Calculations on Ga2Ru3W in P4/nmm with r²SCAN yield a volume of 13.9 Å³/atom.

Calculations on Fe3Sn2F13 in P-1 with PBE yield a net magnetic moment of 0.00 μB/atom.

Calculations on OsBa2KO6 in P21/c with r²SCAN yield a volume of 16.2 Å³/atom.

With PBEsol+DMFT at 600 K, paramagnetic, we obtain for Cr2Mg3O6 in C2/m (double counting: following, kelvin: 600) a paramagnet's largest lasting local moment along one axis by DMFT of 2.9 μB and a largest instantaneous local moment along one axis by DMFT of 3.06 μB.

With r²SCAN, we obtain for MnBeB in Cmcm a net magnetic moment of 0.00 μB/atom.

With PBE, we obtain for Zn4CuNiLa2 in Amm2 a volume of 19.2 Å³/atom.

Calculations on FeCuK2Cl6 in P4/mnc with r2SCAN+rVV10 yield a formation energy of -1.55 eV/atom.

With DD-r2SCANH with spin-orbit coupling, we obtain for Al2BaTe4 in I422 a calculated band gap of 2.46 eV.

With PBEsol+DMFT at 600 K, paramagnetic, we obtain for CoLiBO3 in P-1 (double counting: following, kelvin: 600) a gap of the paramagnet by DMFT of 5.0 eV, a paramagnet's largest lasting local moment along one axis by DMFT of 2.9 μB and a largest instantaneous local moment along one axis by DMFT of 2.89 μB.

Calculations on Cs3Cm2Br9 in P-3m1 with r2SCAN+rVV10 yield a formation energy of -2.08 eV/atom.

Calculations on ordered ZnSnAs0.5P1.5 in P3m1 with r²SCAN yield a formation energy of -0.21 eV/atom.

Calculations on ordered Zr0.5Ti1.5Sb in P-3m1 with r²SCAN yield a largest atomic moment of 1.07 μB, a magnetisation of 0.00 T, a size of the spin polarisation at Fermi level of 0.0 % and a lead of parallel spins over the best other order of -62 meV per magnetic atom.

With r2SCAN+U, we obtain for Mn2Tl7F11 in C2/m a largest atomic moment of 4.24 μB, a magnetisation of 0.00 T and a lead of parallel spins over the best other order of -20 meV per magnetic atom.

Calculations on MgTe in P42/mnm with r2SCAN+rVV10 yield a density of 3.63 g/cm³ and a cohesive energy of 3.15 eV/atom. As measured, MgTe (phase not stated) has a cohesive energy of 2.86 eV per atom (heats of formation). As measured, MgTe (wurtzite, P63mc) has a density of 3.85 g/cm³.

Calculations on SnAlSc6 in P-6m2 with PBE yield a net magnetic moment of 0.35 μB/atom.

With r²SCAN, we obtain for IrSi3BAs4 in P1 a formation energy of -0.29 eV/atom.

Calculations on CoBa2O4 in C2/m with r²SCAN yield a density of 5.52 g/cm³ and a cohesive energy of 5.14 eV/atom.

With r²SCAN, we obtain for La2BiI2 in P-3m1 a formation energy of -1.55 eV/atom.

Calculations on Co3ScC in P63/mmc with r²SCAN yield a formation energy of -0.07 eV/atom.

With PBE, we obtain for ErCo2B2 in Fddd a formation energy of -0.53 eV/atom.

Calculations on AlInBeTe4 in I-4 with HSE06 yield a volume of 30.7 Å³/atom.

With r2SCAN+rVV10, we obtain for KAgPtBr6 in R3 a volume of 27.7 Å³/atom.

Calculations on ZnBa2B6O12 in P-1 with r²SCAN yield a volume of 12.3 Å³/atom. When it is measured, the volume is 12.31 Å³/atom (diffraction).

Calculations on TaIr2Ge2 in Pnnm with r²SCAN yield a formation energy of -0.50 eV/atom.

Calculations on Cu2Ca5N6 in I4/mmm with r²SCAN yield a volume of 15.1 Å³/atom.

With r²SCAN, we obtain for MnCoSi2N4 in Pc a net magnetic moment of 0.25 μB/atom.

Calculations on CuFeI3 in C2221 with r2SCAN+rVV10 yield a formation energy of -0.24 eV/atom.

With r²SCAN, we obtain for Be15Ni8Hf6 in Fm-3m a volume of 11.2 Å³/atom.

With r²SCAN, we obtain for InNi2Dy4Ge4 in C2/m (remark: 4f moments left out) a net magnetic moment of 0.00 μB/atom.

Calculations on AlCuSi2N4 in I-4 with r2SCANh yield a calculated least direct gap of 3.94 eV, a density of 4.31 g/cm³ and an energy above competing phases of 77 meV/atom.

Calculations on AlFeKH6 in F-43m with PBE yield a density of 2.18 g/cm³, an energy above competing phases of 277 meV/atom, a cohesive energy of 2.40 eV/atom and a states at Fermi level of 0.51 per eV per atom.

Calculations on NiCr2O4 in Imma with r2SCAN+U yield a formation energy of -2.03 eV/atom. Measurements on NiCr2O4 (cubic, Fd-3m) find a formation enthalpy of -1375.7 kJ/mol, or -2.0369 eV/atom (298 K).